Computed values

Compound; Symmetry; Case; Theory; Result; measured
CaZn2P2; P-3m1; temperature: 300; Boltzmann equation in PET-MAD, on a structure that the potential relaxed and DFT didn't; "off-diagonal share of the lattice thermal conductivity at 300 K in an MLIP-based BTE calculation 2 %; four-phonon scattering fraction for heat-carrying phonons at 300 K (BTE, MLIP) 8 %; Λ_50 at 300 K (phonon BTE, MLIP) 41.1 nm"; -
CaCuP; P63/mmc; -; r²SCAN; "ρ_calc 4.07 g/cc; energy relative to competing phases -131 meV atom⁻¹; cohesion energy 4.12 eV atom⁻¹"; -
half-Heusler MgPtSb; F-43m, no. 216; -; r2SCAN+rVV10; "minimum plasma energy over polarizations 6.32 eV; planar-surface α_s 39 %; ratio of the two largest principal plasma energies (smaller/larger) 1"; -
I-Cu2WS4; -; -; HSE06; theoretical band-gap energy 2.4 eV; band gap = 2.1 eV (powder, diffuse reflectance)
CaMg2I3Br3; P31m, no. 157; window: 90 400; perturbation theory for the Raman spectrum (r2SCAN, on optB88-vdW's modes); "Raman scattering efficiency of the strongest peak in the 90–400 cm⁻¹ range 279.1 10⁻⁹ per cm and steradian; total Raman dS/dΩ (non-LO modes, 90–400 cm⁻¹) 318.7 10⁻⁹ per cm and steradian; integrated intensity of the strongest Raman peak between 90 and 400 cm⁻¹ relative to the total above 50 cm⁻¹ (LO modes excluded) 82 %"; -
SbCl2F; P-1; -; r2SCAN+rVV10; "lowest zone-centre optical mode frequency 68 cm-1; highest zone-centre vibrational frequency including the LO shift 541 cm-1; mean wavenumber of the polar vibrational modes 107 cm-1"; -
ZnSb2O6; P-31m; -; r²SCAN; "ρ_calc 6.43 g/cc; energy relative to competing phases 79 meV atom⁻¹; cohesion energy 4.15 eV atom⁻¹"; ZnSb2O6 (ordonezite, P42/mnm): density = 6.64 g/cm³
KVMoO6; Cc; -; GGA-PBEsol; atomic volume 15 Å³ per atom; -
CsAuCd4As2; R-3m, no. 166; -; GGA-PBEsol; electrical resistivity at 300 K 16 μΩ cm; -
ScAcO3; R-3c, no. 167; -; r²SCAN; total magnetic moment per atom 0.0 Bohr magnetons per atom; -
NaSnSbTe3; P3m1, no. 156; -; r2SCAN+rVV10; ε_s 93; -
NaAg5Se; P4/nmm, no. 129; -; r2SCAN+rVV10; total magnetic moment per atom 0.0 Bohr magnetons per atom; -
AlRhO3; P63/mmc; -; r²SCAN; "ρ_calc 6.04 g/cc; cohesion energy 5.63 eV atom⁻¹"; -
KGaSe2; C2/c, no. 15; -; r2SCAN+rVV10; atomic volume 29 Å³ per atom; -
KAlBr4; I41/a; -; r2SCAN+rVV10; atomic volume 33 Å³ per atom; -
Mg2ZnO3; P-3m1, no. 164; -; HSE06; "theoretical lowest direct bandgap 5.08 eV; ρ_calc 4.75 g/cc; energy relative to competing phases 43 meV atom⁻¹"; -